Tl2HfO3 (Cmcm) by DD-r2SCANH with spin-orbit coupling → energy by which the lowest direct gap exceeds the band gap with the DD-r2SCANH functional 0.49 eV
Fe₂CrO₃F₃ (#148) by r2SCAN+U → mass density 4.32 g cm⁻³
Li3TiCl6 (P4/nmm) by r2SCAN → volume per atom 20.2 A^3/atom
CsNaAg2Te2 (P-6m2) by r2SCAN+rVV10 → mass density 5.54 g cm⁻³
WC-type MoN (P-6m2) by r2SCAN → shear modulus 180 GPa, tensile modulus 465 GPa; vs observed: MoN (P63mc): shear modulus = 190 GPa (ultrasonic sound velocities)
Li2MoNF5 (P1) by r2SCAN → net magnetization 0.00 μB/atom
manganese(II) telluride (#62) by r2SCAN+rVV10 → volume per atom 29.8 A^3/atom; vs observed: MnTe (P63/mmc): volume = 26.62 Å³/atom (diffraction)
Mn4WN5 (I-4) by r2SCAN → largest site-resolved magnetic moment 3.35 μB, saturation magnetisation μ_0M_s 0.00 T, spin polarization ratio at the Fermi energy (absolute value) 0.0 %, E(lowest non-FM order) − E(FM) -333.8 meV per magnetic atom
BeHfO3 (R-3c) by HSE06 → net magnetization 0.00 μB/atom
V-Fe compound VFe (#65) by r2SCAN → shear modulus 87 GPa, tensile modulus 224 GPa; vs observed: VFe (Pm-3m): shear modulus = 65.6 GPa (ultrasonic pulse-echo)
CdCl2-type nickel diiodide (#166), start: HSE06 by spin-polarised G0W0 from HSE06 (with PBE+U's spin-orbit coupling added) → E_g (HSE06+G0W0+SOC) 2.82 eV, exchange splitting of the conduction band minimum from G0W0 on top of HSE06 including spin-orbit coupling 0.00 eV, HSE06+G0W0+SOC energy of the lowest empty d level relative to the conduction band minimum 0.00 eV
Mn₃Ni₃SbAs₂ (#44) by r2SCAN → calculated E_g 0.00 eV
zirconium technetium silicide ZrTcSi (#62) by r2SCAN → volume per atom 16.2 A^3/atom
Mg-Mn-Co-Zn compound MgMn₂Co₄Zn (#123) by r2SCAN → net magnetization 1.44 μB/atom
Ni-Ru-Be compound NiRu₂Be₃ (#194) by r2SCAN → shear modulus 131 GPa, tensile modulus 329 GPa
cesium potassium hydride CsK₂H₃ (#71) by HSE06 → calculated E_g 3.74 eV
potassium manganate(VII) (#166) by r2SCAN → net magnetization 0.00 μB/atom
phenakite-type Be₂GeO₄ by an optimally tuned hybrid (PBE-based) → tuned short-range Fock exchange fraction α 33.2 %, spread of the WF selected for tuning 0.92 Å²
type-a potassium copper trifluoride by a test of r2SCAN's magnetic order (no splitting calculated) → mean AM spin splitting at the HSE06 level 0.000 eV
6H-Ba₄Ta₂O₉ (#176) by r2SCAN → volume per atom 17.7 A^3/atom; vs observed: volume = 17.83 Å³/atom (diffraction)
platinum rhodium telluride Pt₃RhTe₅ (#164) by r2SCAN+rVV10 → net magnetization 0.00 μB/atom
sodium thallium vanadium oxide NaTl₂VO₄ (#11) by r2SCAN+rVV10 → calculated E_g (direct) 3.22 eV
Ca3Be2Si2B12 (I4/mmm) by r2SCAN → formation enthalpy -0.40 eV per atom
RhIrO4 (P21/c) by r2SCAN → volume per atom 10.5 A^3/atom
Li2Co2(PO4)(P2O7) (Cm), element: Li by r2SCAN+U → average Li binding energy 4.89 eV per atom, average voltage for full Li extraction 4.89 V, relative volume increase over the lattice with all lithium extracted 0.7 %, E_hull of the fully Li-depleted phase (that phase excluded from the hull) 89 meV/atom, mean Li extraction potential from full to zero Li content 4.89 V
Ti3TaC4 (Pm-3m) by r2SCAN → formation enthalpy -0.96 eV per atom
barium lanthanum tantalum oxide Ba₂LaTaO₆ (#87) by HSE06 → net magnetization 0.00 μB/atom
Eu2OI2 (Ibam) by r2SCAN (remark: the magnetic order is undecided) → net magnetization 2.80 μB/atom
La2PdAs2 (P63/mmc) by r2SCAN+rVV10 → volume per atom 25.1 A^3/atom
Ti-Fe-Zn compound Ti₂Fe₄Zn (#191) by r2SCAN → mass density 6.70 g cm⁻³, formation energy with respect to competing phases 132 meV/atom, E_coh per atom 4.28 eV per atom, density of states at the Fermi level 0.63 per eV per atom
Li-Ti-Pt-In compound LiTiPtIn (#216) by HSE06 → calculated E_g (direct) 1.95 eV
In(OH)₂F·H₂O (#2) by HSE06 → calculated E_g 5.41 eV